formula	symmetry	system	theory	remark	heat of formation [eV per atom]	experimental value
TaMoSe4	-	2D sheet	DFT (PBE)	-	-0.73	-
Ga4AlSbAs4	R3m, #160	-	DFT (r2SCAN)	doubtful: it includes the strain energy of another functional's geometry	-0.42	-
Sc3InAlN5	C2/c	-	WC	doubtful: it includes the strain energy of another functional's geometry	-1.40	-
AlZrTaC3	C2/m	-	DFT (PBE)	-	-0.36	-
Al4HfZrC5	R3m, #160	-	optB88-vdW	doubtful: it includes the strain energy of another functional's geometry	-0.60	-
Sc2InAlN4	P2/m, #10	-	DFT (PBE)	doubtful: it includes the strain energy of another functional's geometry	-1.10	-
Sr2ZrTiO6	P4/mmm	-	DFT (PBE)	-	-3.18	-
Cd4HgTe5	R3m	-	PET-OMat-S (machine-learned potential)	-	-0.40	-
WSeO6	P21	-	DFT (PBEsol)	-	-1.18	-
Mo4Cr2CN	P-3m1, #164	-	optB88-vdW	doubtful: it includes the strain energy of another functional's geometry	0.07	-
Dy5Ni2In4	Pbam, #55	-	DFT (PBE)	-	-0.54	-
CoFe	R-3m, #166	-	DFT (PBEsol)	-	0.08	-
L12 Ag3Au	Pm-3m	-	DFT (PBEsol)	-	-0.05	-
Zr3Sn	Fm-3m, #225	-	PET-OMat-S (machine-learned potential)	-	-0.22	-
FeTaS4	P-6m2, #187	-	PBE+D3(BJ)	-	-0.77	-
YSc2In2N5	R3m, #160	-	revPBE	doubtful: it includes the strain energy of another functional's geometry	-1.00	-
HfZr4S10	R-3m, #166	-	DFT (PBE)	-	-1.26	-
BaPbHf2O6	Pmm2, #25	-	MS2	doubtful: it includes the strain energy of another functional's geometry	-3.13	-
HfSi5Ge5C	Cm, #8	-	DFT (PBEsol)	-	0.10	-
TiSn2S3Se3	P3m1, #156	-	DFT (LDA)	-	-0.68	-
Ba2GaSbS6	Fm-3m, #225	-	DFT (PBEsol)	doubtful: it includes the strain energy of another functional's geometry	-0.97	-
AuInSe2	P3m1, #156	-	DFT (PBE)	-	-0.27	-
EuFe4Sb12	Im-3, #204	-	PBE+U	-	-0.18	-
KCrSe2	R3m, #160	-	PET-OMat-S (machine-learned potential)	-	-0.82	-
SrAg4Sb2	R-3m, #166	-	revPBE	-	-0.33	-
InAu3Se2	Pmmm, #47	-	DFT (LDA)	-	0.35	-
SnSi4C5	R3m, #160	-	LAK	doubtful: it includes the strain energy of another functional's geometry	0.05	-
Sb4GaVS10	Cm, #8	-	DFT (PBE)	-	-0.31	-
AlSb	Pa-3, #205	-	DFT (PBEsol)	-	-0.04	AlSb (F-43m): formation enthalpy = -50.4 kJ/mol
LaRuFe2O6	R3, #146	-	DFT (r2SCAN)	doubtful: it includes the strain energy of another functional's geometry	-1.96	-
YCoGa5	P4/mmm, #123	-	DFT (r2SCAN)	doubtful: it includes the strain energy of another functional's geometry	-0.47	-
MnPtPdNi	Pmmm	-	DFT (PBE)	-	-0.22	-